Ta2Co in No. 140, Fe_{Co} center, substituted fraction x = 1/8 / HSE06 / ΔE_sub: 1.13 eV
L12 TaRh3 in Pm-3m, Ag substituting for Ta, 1 in 8 / HSE06 / DOS near E_F (about ±0.4 eV): 0.438 states/eV per atom
Pd8Au in I4/mmm / PBEsol / DOS near E_F (about ±0.4 eV): 1.644 states/eV per atom
Mg6In2N (111) in No. 225, thickness t = 15.3 Å / PBEsol / DOS near E_F (about ±0.2 eV): 0.441 states/eV per atom
CoPtSi2 (001) in No. 4, thickness t = 4.7 Å / r2SCAN / DOS near E_F (about ±0.2 eV): 0.458 states/eV per atom
CoNi2 (001) in No. 15, thickness t = 12.0 Å / r2SCAN / net spin moment: 1.12 μ_B/atom
beta-SrCN2, Ge_{N} center, substituted fraction x = 1/16 / WC / calculated largest E_g near the Fermi energy: 2.088 eV / calculated energy separation between the highest filled and lowest empty states: 0.000 eV
chalcopyrite AgAlSe2 in I-42d, Te substituting for Se, 1 in 16 / HSE06 / calculated largest E_g near the Fermi energy: 2.234 eV / calculated energy separation between the highest filled and lowest empty states: 2.234 eV; vs observed: undoped AgAlSe2 (I-42d): band gap = 2.55 eV
In3BiSSeTe4 in Cm / r²SCAN+D3(BJ) / average distance between In and its 4 nearest neighbours: 2.825 Å / average distance between Bi and its 4 nearest neighbours: 3.026 Å
KHg2AlS4 (001) in No. 23, thickness t = 12.7 Å / PET-OMAD-S (machine-learned potential) / specific surface energy: 0.15 J/m²
Mg3MnN3 in Cmcm / LDA / largest on-site spin moment: 1.629 μ_B
GeSi7 in No. 51, neutral V_{Si} center (site 5 of 5), in the silicon-rich limit, using a cell of 32 atoms / r2SCAN / ΔE_f: 3.73 eV